Simulation summary

| Crystal | Symmetry | Theory | Volume [Å3/atom] | experiment |
|---|---|---|---|---|
| tetragonal InSe<sub>2</sub>Tl | - | PET-OMat-S (machine-learned potential) | 29.9 | volume 27.77 Å³/atom (diffraction) |
| GeNiPtSi | Pmn2<sub>1</sub>, #31 | DFT-PBEsol | 14.1 | - |
| O<sub>2</sub>Sn | P4<sub>2</sub>/nmc, #137 | SevenNet-0 (machine-learned potential) | 12.0 | O2Sn (P42/mnm): volume 11.92 Å³/atom (diffraction) |
| Ag<sub>2</sub>Cu<sub>2</sub>Ni<sub>8</sub>SbSn<sub>3</sub> | I4/mmm, #139 | DFT (LDA) | 13.2 | - |
| Cd<sub>6</sub>SeTe<sub>5</sub> | P31m, #157 | PET-OMat-S (machine-learned potential) | 35.2 | - |
| CO<sub>3</sub>Rb<sub>2</sub> | P6<sub>3</sub>/mcm, #193 | DFT (r2SCAN) | 17.2 | CO3Rb2 (P21/c): volume 17.97 Å³/atom (diffraction) |
| C14 SrMg2 | P63/mmc | PET-MAD-S 1.6 (machine-learned potential) | 32.2 | volume 31.40 Å³/atom (diffraction) |
| Cl<sub>2</sub>Zn | Pna2<sub>1</sub>, #33 | DFT (LDA) | 22.0 | Cl2Zn (P21/c): volume 25.33 Å³/atom (diffraction) |
| vacancy-ordered double perovskite Cl<sub>6</sub>HfRb<sub>2</sub> | Fm-3m, #225 | DFT-PBEsol | 28.0 | - |
| ordered Si<sub>0.5</sub>Sn<sub>0.25</sub>Ge<sub>0.25</sub> | Cm, #8 | DFT-PBE | 25.0 | - |
| wurtzite BAs | P63mc | DFT-PBEsol | 13.6 | BAs (F-43m): volume 13.63 Å³/atom (diffraction) |
| CGeN<sub>2</sub>O | Cc, #9 | DFT-PBEsol | 9.7 | - |